Computed values

| Crystal | Symmetry | System | Functional | Calculated band gap [eV] | measured |
|---|---|---|---|---|---|
| SnAgBaNaSe₄ | I-4 | - | r²SCAN | 1.19 | - |
| ordered Si₀.₁₂₅Ge₀.₈₇₅ | P-4m2 | under uniaxial strain of -2% in the [110] direction | HSE06 | 0.71 | - |
| Cu₃Mo | Pm-3m | lattice fixed to that of MoZn₃ | HSE06 | 0.00 | - |
| CaFr₂Cl₄ | I4/mmm | - | HSE06 | 6.08 | - |
| Al₂PtNi | P4/mmm | [001] axis strained by +1.6%, remaining dimensions unchanged | HSE06 | 0.00 | - |
| antimony tribromide (SbBr₃) | P-1 | 2 GPa | HSE06+D3(BJ) | 2.67 | - |
| Al₃GaP₃Sb | Amm2 | lattice fixed to that of GaAl₃P₃As | r²SCAN+SOC | 0.44 | - |
| TaKAs₂ | I-42d | - | GW (G0W0@HSE06) | 1.11 | - |
| Mg2In3GaO8 | R-3m | -3.6% biaxial strain in the (11-20) plane, other dimensions held | HSE06 | 4.06 | - |
| NaScPb2O6 | R3 | +1% biaxial strain in the (10-10) plane | HSE12s | 2.01 | - |
| Cd3Zn3S5Se | P3m1 | - | LDA | 0.92 | - |
| YNbO4 | F-43m | - | HSE06 | 6.12 | YNbO4 (C2/c): optical gap = 4.4 eV (at an unstated temperature, from Tauc plots of transmittance, on a single crystal) |
| Mo5RhAl2 | P-4m2 | - | HISS | 0.00 | - |
| ordered V₂In₀.₅Ga₀.₅ | C2/m | - | HSE06 | 0.00 | - |
| Hg2SiSe2S2 | P1 | - | r²SCANh | 1.87 | - |
| delafossite YCuO2 | R-3m | -1% biaxial strain in the (11-20) plane | DD-RSH-CAM+SOC | 4.85 | unstrained YCuO2 (phase not stated): optical gap = 3.5 eV |